* Ga2GeS (I-42d, no. 122), (110) surface, 11.9 Å thick layer: r2SCAN meta-GGA electron affinity 4.0 eV
* NiP2 (nickel diphosphide) (Pnnm, no. 58), substitutional Co impurity at the Ni site, 1/8 substitution: BLYP mean density of states in a window of roughly ±0.4 eV centred on EF 0.216 states/eV per atom
* LaYBiTe (R3m): PET-MAD-S 1.6 (machine-learned potential) cell volume per atom 33 Å3/atom
* MgCuP (P63/mmc, no. 194): HSE06 hybrid DFT formation enthalpy -0.5 eV atom⁻¹
* Zr6GaBi2 (P-62m, no. 189): r2SCAN meta-GGA mean density of states in a window of roughly ±0.2 eV centred on EF 0.350 states/eV per atom
* SrPb2Te3 (P-3m1, no. 164), (11-20) surface, 11.5 Å thick layer: r²SCAN+rVV10 electron affinity 3.4 eV
* FeIr2Ni8 (C2/m, no. 12), (110) surface, 6.8 Å thick layer: vdW-DF net magnetic moment μ 0.8 μ_B/atom
* Ag3Cu7 (P4/mmm, no. 123), (101) surface, 8.4 Å thick layer: HSE06 hybrid DFT (remark: doubtful: it includes the strain energy of another functional's geometry) surface energy γ 1.2 J m-2
* Y5Ge2O12 (C2/m), S substituting for O (site 3 of 4), 1 in 24: DFT (PBEsol) unit-cell parameter a 12.30 Å, unit-cell parameter b 5.722 Å, unit-cell parameter c 7.231 Å, lattice volume change on a per-atom basis 2.252 %
* CuCd2InSe4 (Cm), neutral Cd-on-In antisite, 32-atom cell, from the pure elements: vdW-DF2 (remark: doubtful: it includes the strain energy of another functional's geometry) E_f 0.1 eV
* La2CuAl6Si4 (R-3m): SG4 mean density of states in a window of roughly ±0.4 eV centred on EF 0.309 states/eV per atom
* KAgF6 (R-3m), Cd substituting for Ag, 1 in 4: r2SCAN meta-GGA unit-cell parameter a 7.538 Å, unit-cell parameter c 7.229 Å, average distance from the impurity site to the 6 nearest atoms 2.065 Å
* NiAg5Au2In16 (I222, no. 23): SG4 mean density of states in a window of roughly ±0.4 eV centred on EF 0.385 states/eV per atom
* Mg3Y2Cu2 (Cmmm, no. 65): PET-OMat-S (machine-learned potential) incompressibility 49 GPa
* TiN (titanium nitride): SCAN cell volume per atom 9 Å3/atom; vs experiment: volume 9.51 Å³/atom (diffraction)
* Ti2MnIr2CoAl2 (P-4m2), neutral Co-on-Mn antisite, 32-atom cell, from the pure elements: SOGGA (remark: doubtful: it includes the strain energy of another functional's geometry) E_f -0.2 eV
* Ge4SSe3 (Cmc21, no. 36), sheet, 1 layer thick: DFT-LDA computed band gap 1.1 eV; vs experiment: GeS0.25Se0.75 (alloy, Pnma): band gap 1.27 eV (nanostructure, diffuse reflectance)
* Hf3Zr2SSe9 (P3m1, no. 156), substitutional Bi impurity at the Se site (site 1 of 9), 1/36 substitution: optPBE-vdW (remark: doubtful: the moment doesn't fit the electron count, so bands are partly filled on this k-mesh) total spin magnetic moment of the cell 0.573 μ_B, maximum local spin moment 0.135 μ_B
* LaRuNAs (P4/nmm, no. 129), neutral N vacancy, 32 atoms/cell: TM mean density of states in a window of roughly ±0.4 eV centred on EF 0.466 states/eV per atom
* Mg2Si2PAs3 (P1, no. 1): HSE06 hybrid DFT unit-cell parameter a 5.841 Å, unit-cell parameter b 5.880 Å, unit-cell parameter c 6.682 Å, crystal density 3.306 g cm⁻³, ⟨dNN⟩ 2.366 Å, average distance from Si to its 4 nearest neighbors 2.328 Å
* Rh (rhodium), substitutional Si atom, 1/27 substitution: r2SCAN meta-GGA substitution energy -1.4 eV
* Sc2Ni12P7 (P-6), Ta substituting for Sc (15-fold site), 1 in 4: HSE06 hybrid DFT mean density of states in a window of roughly ±0.4 eV centred on EF 0.304 states/eV per atom
* Y2Hf3Zn2 (R3m, no. 160), substitutional Hg impurity at the Zn site (next to 4 Hf, 4 Y and 3 Zn), 1/8 substitution: DFT (PBEsol) substitution energy -0.1 eV
* Zr3Pd2Al (P4/mmm), Hf substituting for Zr (next to 4 Al, 4 Pd and 4 Zr), 1 in 12: r2SCAN meta-GGA unit-cell parameter a 3.072 Å, unit-cell parameter c 11.77 Å, average distance from the impurity site to the 12 nearest atoms 2.975 Å, lattice volume change on a per-atom basis -0.247 %
* CsTl2NbTe4 (I-42m, no. 121), (100) surface, 8.2 Å thick layer: HISS ionization potential 5.9 eV
* HfPtPdCu (I-4m2, no. 119), (100) surface, 5.9 Å thick layer: r2SCAN meta-GGA WF 4.4 eV
* In4AlP3Sb2 (I-4m2, no. 119), (100) surface, 4.3 Å thick layer: DFT (PBEsol) electron affinity 3.9 eV
* CdI2-type zirconium diselenide: r²SCAN+D3(BJ) unit-cell parameter a 3.785 Å, unit-cell parameter c 6.169 Å, crystal density 5.405 g cm⁻³, ⟨dNN⟩ 2.689 Å, average distance from Zr to its 6 nearest neighbors 2.689 Å; vs experiment: a = 3.77, c = 6.14 Å (CdI2 type), density 5.47 g/cm³
* Ti5RuAlC3 (R3m, no. 160), substitutional N impurity at the C site (site 3 of 3), 1/12 substitution: PET-OMat-S (machine-learned potential) substitution energy -2.0 eV
* NbRu3Si2 (P4/mmm, no. 123), neutral Ru vacancy (14-fold site), vs. pure elements, 24 atoms/cell: DFT-LDA (remark: doubtful: it includes the strain energy of another functional's geometry) E_f 2.0 eV
* SnGe4S4Te (R3m, no. 160): PET-OMAD-S (machine-learned potential) incompressibility 44 GPa
* Nb8Pt (I4/mmm, no. 139): HSE06 hybrid DFT computed band gap 0.0 eV